Computed values

Compound	Space group	System	measured	Theory	Remark	Calculated band gap [eV]
Fe6Co2PtNi	P4mm	-	-	r2SCAN	-	0.0
Ir5Pt	P4/mmm	-	-	WC	-	0.0
C14H10	P21	-	-	HSEsol	-	3.5
cubic BaTiO3	Pm-3m	-0.8% biaxial strain in the (001) plane	unstrained BaTiO3 (Pm-3m): band gap = 3.41 eV (thermal gap from high-temperature equilibrium conductivity (above 600 C), conductivity minimum vs PO2)	GW (G0W0@PBE)	-	3.1
orthorhombic AgCNS	-	+3% biaxial strain in the (001) plane	AgCNS (C2/c): band gap = 3.4 eV (powder, nanostructure, diffuse reflectance)	HSE06	-	3.5
LaNi	Cmcm	-1% biaxial strain in the (001) plane	unstrained LaNi (Cmcm): band gap = 0 eV (a metal, no gap)	HSE06	-	0.0
Pt2SiGe2	R3m	-	-	HSE06	-	0.0
CrRu4	I4/m	-	-	EV93	-	0.0
AgPS	Pnma	at 1 GPa	-	HSE06	-	0.9
BeHg3Te3S	R3m	-	-	HISS+SOC	-	1.0
Bi6O8Te	R-3	-	-	HSE06	-	2.6
Nb2WS4Te2	P3m1	-	-	r2SCAN-L	-	0.0
C4H6O2S2	P-1	-	-	HSE06+D3(BJ)	-	3.7
Ti4O5	I4/m	+1% biaxial strain in the (001) plane	-	HSE06	-	0.0
Ta2NbVO10	Cm	-	-	WC	-	1.2
Pt2TeSe	P4/mmm	-	-	HSE06	-	0.0
Ga2CrTeO8	Cmmm	-	-	SOGGA11	-	0.0
WVS4	Cmm2	-	-	r2SCAN+D3(BJ)	-	0.0
LuZrFeGe2	C2/m	on the lattice of ScZrFeGe2	-	HSE06	-	0.0
SnHg2ZnTe4	R3m	-	-	PBE0	doubtful	1.5
tungsten(VI) oxide	P21/c	-	WO3 (phase not stated): band gap = 2.8 eV (indirect, approximate)	HSE06@PBE	-	3.4
SnPd2SeS2	C2/m	-	-	HSE06	doubtful: it relaxed to a cell whose proportions differ from the given one's by over 8%	0.9
In4AlP4Sb	R3m	+0.5% uniaxial strain along [0001]	-	PBEsol	-	0.0
Sn3SbO4F3	R3	on the lattice of Sn3AsO4F3	-	r2SCAN	-	2.7
In5AlGa2PAs7	Pm	-	-	HSE06	-	0.8
TlOBr	Pmmn	-	-	MS1	-	0.9
Cu2TiF6	P-31m	-	-	DD-PBE0	-	1.6
ZrTiIr4Cu2	P4/mmm	-	-	r2SCAN	-	0.0
Sn3Ge2Si7	P3m1	-	-	HSE06	-	0.7
CaAl2S4	I422	+1.6% uniaxial strain along [100]	CaAl2S4 (Fddd): optical gap = 4.83 eV (at 13 K, by optical absorption, on a single crystal)	PBEsol	-	3.3
Ca2BO3F	R-3c	-	-	PBEsol	-	3.8
C7H3ClN2O2	P-1	at 3 GPa	-	HSE06+D3(BJ)	-	3.7